DFT results

Au3CuIn3Ni3 (#156) / DFT (PBEsol) / electronic density of states near the Fermi level (within about 0.2 eV): 0.462 states/eV per atom
Ba3Sn4Zn2 (#12), (001) plane strained biaxially by -1% / DFT (PBEsol) / electronic density of states near the Fermi level (within about 0.2 eV): 0.298 states/eV per atom / strain energy Es: 1.934 meV atom⁻¹ / mean biaxial stress (tension positive): -0.994 GPa
TaW4MoC6 (P3m1) / PET-MAD-S 1.6 (machine-learned potential) / cell volume per atom: 13.0 Å³ per atom
CsRbPdC2 (P3m1) / MACE-MPA-0 (machine-learned potential) / lowest optical-branch frequency at the BZ center (negative for an imaginary mode): 20.94 cm-1
InGeP (P3m1) / HSE06 hybrid DFT (remark: doubtful: it includes the strain energy of another functional's geometry) / ΔE relative to P63mc: -21.25 meV atom⁻¹
CoNi2PtSi5 (#156) / PET-OMat-S (machine-learned potential) / cell volume per atom: 13.6 Å³ per atom
dhcp Pd (#194) / MEAM (force field) / c44: 41.63 GPa / Hill-averaged Poisson ratio: 0.379 / isotropic aggregate VP: 4.694 km/s / transverse acoustic velocity vT in polycrystalline form: 2.075 km/s / ΘD (elastic): 284.6 K; vs experimental value: Pd (Fm-3m): Poisson's ratio = 0.39 (296 K, annealed), Debye temperature = 275 K; Pd (fcc, Fm-3m): longitudinal speed of sound = 4540 m/s (293 K), transverse speed of sound = 1900 m/s
Sb4Te3 (R-3m), -2.25% biaxial strain in the (0001) plane, other dimensions held / HSE06+D3(BJ) / calculated electronic band gap: 0.00 eV
In3Rh2 (#164) / optPBE-vdW / electronic density of states near the Fermi level (within about 0.2 eV): 0.640 states/eV per atom
As3GaIn3N (#160) / DFT-LDA / calculated electronic band gap: 0.00 eV
K2LiP2Rb3 (#166) / DFT (PBEsol) (remark: without LO-TO splitting) / maximum zone-center phonon frequency (no LO-TO splitting): 499 cm-1
BC3Ir2 (#42) / HSE06 hybrid DFT / formation enthalpy: 0.27 eV/atom
CrN4Nb2Ta (#160) / DFT (PBEsol) / electronic density of states near the Fermi level (within about 0.2 eV): 0.420 states/eV per atom / DOS spin polarization near EF: -43.45 % / highest spin magnetic moment among all atomic sites: 0.671 μ_B
NiO3Se (#62), -4.5% (001) biaxial strain, out-of-plane dimension fixed / DFT (PBEsol) (remark: not the ground state) / highest spin magnetic moment among all atomic sites: 1.560 μ_B / strain energy Es: 37.91 meV atom⁻¹ / mean biaxial stress (tension positive): -14.30 GPa; vs experimental value: unstrained NiO3Se (Pnma): ordered moment = 2.11 μB (for Ni, 2.3 K, neutron powder diffraction)
InNbO4 (#13), under uniaxial strain of +0.8% in the [100] direction / DFT (PBEsol) / reciprocal of the direction-averaged inverse hole effective mass: 1.925 m0 / strain energy Es: 0.288 meV atom⁻¹ / σ_uniaxial (tensile > 0): 1.091 GPa
BaCu4P2 (#166), (0001) plane strained biaxially by -3% / HSE06 hybrid DFT / calculated electronic band gap: 0.00 eV
CdO (Fm-3m) / DFT-LDA / cell volume per atom: 12.6 Å³ per atom; vs experimental value: volume = 12.94 Å³/atom (diffraction)
Ag3AsK3Sb (#160), 1.5 GPa / evGW0@PBEsol / calculated minimum vertical band gap: 1.677 eV / median optical transition energy E_med: 3.597 eV
Ag7AuGa2Sb (Cm) / DFT-LDA (remark: doubtful: it includes the strain energy of another functional's geometry) / formation enthalpy: 0.01 eV/atom
CeCu2LaSi2 (#187) / DFT-LDA / magnetic moment: 0.08 Bohr magnetons per atom
Al2CuPt (#67) / PET-OMat-S (machine-learned potential) / cell volume per atom: 14.0 Å³ per atom
ReTa8 (#139) / HSE06 hybrid DFT / calculated electronic band gap: 0.00 eV
CTe2 (#136), 2 GPa / DD-r2SCANH / calculated minimum vertical band gap: 0.951 eV
corundum-type In2O3, [0001], [1-100] shear strain component = +2.25% / DFT (PBEsol) (remark: doubtful: two programs disagree under PBEsol) / reciprocal of the direction-averaged inverse hole effective mass: 1.581 m0
InS6Y3 (#36), -2.25% [100] uniaxial strain, lateral dimensions fixed / LAK (remark: doubtful) / reciprocal of the direction-averaged inverse hole effective mass: 0.663 m0
GaInNa2Se4 (#82) / r2SCAN meta-GGA / electron band mass: 0.24 m0
GeSi7 (#166), (0001) plane strained biaxially by +2.4% / r2SCAN meta-GGA / cell volume per atom: 22.4 Å³ per atom
Bi2O6U (#164), (0001) plane strained biaxially by +3% / DFT (PBEsol) (remark: without LO-TO splitting) / maximum zone-center phonon frequency (no LO-TO splitting): 642 cm-1
As2FeNaO6 (#146) / PBEsol+DMFT (remark: not the ground state) / calculated electronic band gap: 3.07 eV
BeCu4S5 (R3m) / DFT (PBEsol) / formation enthalpy: -0.38 eV/atom
antifluorite Mg2Si, under uniaxial strain of +1.6% in the [111] direction / PET-MAD-S 1.6 (machine-learned potential) / lowest optical-branch frequency at the BZ center (negative for an imaginary mode): 262.9 cm-1
BiSb3Y4 (#65) / DFT (PBEsol) / electronic density of states near the Fermi level (within about 0.2 eV): 0.141 states/eV per atom